DFT results

Within DFT-r2SCAN, NbW2CN2 [Amm2] is found to have a lattice constant a of 2.846 Å, a lattice constant b of 2.917 Å, a lattice constant c of 15.16 Å, a density of 13.21 g/cm³, a mean distance to the nearest neighbour of 2.196 Å and a shortest distance from N to its first shell of neighbours of 2.199 Å.

Within HSE06+D3, N (nitrogen) [Immm] (at 6 GPa) is found to have a calculated band gap of 8.4 eV. In the lab, N2 (Pa-3) shows an optical gap of 8.5 eV (film, 6 K, VUV absorption).

Within AM05, FeMoF6 [R-3] (on the lattice of CuMoF6) is found to have a density of states within about 0.2 eV of the Fermi level of 1.714 states/eV per atom, a spin polarisation near the Fermi level of -2.37 % and a largest spin moment on one atom of 3.796 μB.

BeHgGeSe4 [I-4] was studied in DFT-PBEsol, where its elastic constant C13 equals 36.36 GPa, its elastic constant C33 equals 63.43 GPa, its elastic constant C44 equals 32.71 GPa, its Poisson's ratio (Hill average) equals 0.276, its longitudinal speed of sound in a polycrystal equals 3.494 km/s and its transverse speed of sound in a polycrystal equals 1.945 km/s.

Within DFT (LDA), Cs3H2F [Cmcm] (remark: doubtful: it includes the strain energy of another functional's geometry) is found to have an energy of formation of -1.1 eV/atom.

Within SG4, Zr3TaSn2 [P-3m1] is found to have a volume of 21 Å³/atom.

V7Ru [Im-3m] was studied in DFT-HSE06, where its calculated band gap equals 0.0 eV.

Within DFT-r2SCAN, MgCuZn2O4 [I-42m] (at 2 GPa) is found to have a change in volume of -1.364 %.

Pb3O4 (lead(II,IV) oxide) [Pbam] (at 3 GPa) was studied in DFT-HSE06, where its calculated band gap equals 1.9 eV. In experiments on Pb3O4 (red lead, P42/mbc) at ambient pressure, the band gap is 2.25 eV.

CsK3S2 [Fmmm] was studied in DFT-r2SCAN, where its energy relative to the P-4m2 order equals -2.343 meV/atom.

Hg5Cd2Te7 [R-3m] (using the Hg5Zn2Te7 cell parameters) was studied in BEEF-vdW (remark: doubtful), where its density of states within about 0.4 eV of the Fermi level equals 0.472 states/eV per atom.

Within DFT-r2SCAN, BaHgSb2 [P4/nmm] is found to have a volume of 32 Å³/atom.

NiAgPd2In2 [P3m1] (biaxially strained by +1% in the (11-20) plane) was studied in DFT-HSE06, where its density of states within about 0.2 eV of the Fermi level equals 0.331 states/eV per atom, its energy relative to the unstrained cell equals 1.455 meV/atom and its mean in-plane stress, positive in tension equals 1.576 GPa.

Within DFT-r2SCAN, BaAl2Hf2O8 [P-3] (on the lattice of BaAl2Ti2O8) is found to have a mean electron mass of 0.51 m_e.

Within DFT-r2SCAN, TaNb2MoCo8 [P3m1] (at 2.5 GPa) is found to have a net moment of 1.2 μB/atom.

Within DFT-PBEsol, Sr2FeNbO6 (strontium iron niobate) [C2/m] (uniaxially strained by +2.4% along [010]) (remark: not the ground state) is found to have a density of states within about 0.2 eV of the Fermi level of 0.161 states/eV per atom, a spin polarisation near the Fermi level of 2.98 %, a largest spin moment on one atom of 3.813 μB, an energy relative to the unstrained cell of 4.394 meV/atom and a uniaxial stress, positive in tension of 4.836 GPa.

Within DFT-HSE06, CdMnTe2 [Cm] is found to have a net moment of 0.0 μB/atom.

Within MACE-MPA-0 (machine-learned potential), Nb2TiGeC4 [P3m1] (using the Nb2TiSiC4 cell parameters) is found to have a shear modulus (Hill average) of 41.04 GPa, a Young's modulus (Hill average) of 114.4 GPa, an elastic constant C11 of 282.1 GPa, an elastic constant C12 of 172.0 GPa, an elastic constant C13 of 157.4 GPa and an elastic constant C33 of 169.3 GPa.

Within DFT-PBEsol, W6PtRh [P4/mmm] (uniaxially strained by +1% along [001]) is found to have a volume of 15 Å³/atom.

Within G0W0+BSE, Zn2Sb2O7 [C2/m] is found to have a refractive index at 589 nm with excitons of 1.863.

Within DFT-r2SCAN, AgIn3As2Te2 [P-4m2] is found to have a volume of 31 Å³/atom.

Zr3Se2 [I4/mmm] (at 3 GPa) was studied in HSE06+D3(BJ), where its density of states within about 0.2 eV of the Fermi level equals 0.300 states/eV per atom.

TaNbCo4 [P63mc] (in the ferromagnetic phase) was studied in WC (remark: doubtful: it includes the strain energy of another functional's geometry), where its energy of formation equals -0.2 eV/atom.

Within DFT-r2SCAN, GaAl6Sb4As3 [R3m] is found to have a mean electron mass of 0.12 m_e.